First-principles data

At the r2SCAN level, NdCuO₃ (space group Pbcm, No. 57) shows an atomic volume of 13.3 Å3/atom.
According to r2SCAN+rVV10, Ir₂Te₃Se₃ (space group P2₁, No. 4) has a ΔEf of -0.33 eV atom⁻¹.
According to PET-OMat, by classical dynamics, La2CeYTi2O10 (space group Pm) (temperature: 1600) has a linear thermal expansivity α averaged over 300–1600 K in MD with a foundation potential of 12.2 10⁻⁶/K.
At the r2SCAN level, NaLiBe₃O₄ (space group I4₁/a, No. 88) shows a shear modulus μ of 95 GPa and an elastic modulus (E) of 234 GPa.
At the r2SCAN+rVV10 level, Ta₂WMo₂O₁₄ (space group C2/m, No. 12) shows a ΔEf of -2.50 eV atom⁻¹.
According to r2SCAN, the (101̄4) surface plane of Gd₂V₂O₂Se₃ (space group R3̄m, No. 166) has a γ_surf of 0.88 J m⁻².
At the r2SCAN level, the (111̄) surface plane of Ca₈Hf₃GeO₁₆ (space group P2₁/m, No. 11) shows a γ_surf of 1.03 J m⁻².
At the HSE06 level, Cd₄Nb₂O₉ (space group P3̄c1, No. 165) shows a calculated smallest direct band-gap energy Eg,dir of 3.87 eV and a calculated band gap in the presence of spin-orbit coupling of 3.86 eV.
At the HSE06 level, Nb6I13F (space group Aea2) shows a calculated band gap Eg of 0.97 eV.
According to r2SCAN, Ni₃InSnS₂ (space group R3̄m, No. 166) has a shear modulus μ of 42 GPa and an elastic modulus (E) of 109 GPa.
According to r2SCAN, SrNiPd₄Zn₄ (space group P4/m, No. 83) has a bulk modulus of 102 GPa.
At the r2SCAN level, an O interstitial in Nb₅NiGe₃ (space group P6₃/mcm, No. 193) shows an Eb of one added O atom of 2.11 eV, a relaxation volume Ω_rel of an interstitial oxygen atom of 8.5 Å^3 and a net cell magnetic moment change ΔM for one added O atom of -1.7 Bohr magnetons.
At the r2SCAN level, the (011) surface of Nb4PtZn2 (space group Cmmm) shows a workfunction of 4.11 eV.
According to r2SCAN+U+rVV10, CuV₂F₁₂ (space group P1̄, No. 2) has a bulk modulus of 25 GPa.
As measured, MgS (Fm-3m) has a volume of 17.61 Å³/atom (diffraction). At the r2SCAN level, MgS (space group P4mm) shows an atomic volume of 18.3 Å3/atom.
According to r2SCAN, La5Sn4 (space group Pnma) (remark: the magnetic order is undecided) has a largest local moment of 0.13 Bohr magnetons, a magnetic polarization J of 0.03 T and an absolute value of the spin polarization at EF of 24 %.
At the r2SCAN level, Li2Ag3Zn2AlF12 (space group I41/a) shows a ΔEf of -2.51 eV atom⁻¹.
According to r2SCAN+rVV10, La₂MgSiN₄ (space group P2₁/m, No. 11) has a mass per unit volume of 5.85 g/cm^3, a decomposition energy (negative if stable) of -12 meV/atom and an E_coh of 5.80 eV atom⁻¹.
According to r2SCAN+rVV10, YInTe₂ (space group R3̄m, No. 166) has a total magnetic moment per atom of 0.00 μB/atom.
At the r2SCAN level, the (101̄0) surface plane of Cu₂GeO₃ (space group P6₃/mmc, No. 194) shows an E_vac − E_VBM of 5.29 eV.
According to r2SCAN, Ta₂WC₃ (space group P3̄m1, No. 164) has a ΔEf of -0.36 eV atom⁻¹.
At the r2SCAN level, the (211) surface plane of ScCu₄Au (space group F4̄3m, No. 216) shows a γ_surf of 1.70 J m⁻².
At the a hydrogen-like model (on r2SCAN's band mass) level, interstitial H in Be2Si2C3 (space group P42/nmc) (remark: a hydrogen-like estimate) shows a donor ionization energy of 0.02 eV and a deepest defect level measured from the nearest band edge of 0.02 eV.
At the PBEsol level, the (100) surface plane of La₄NiBi₂ (space group I4̄2d, No. 122) (no spin) shows a workfunction of 3.26 eV.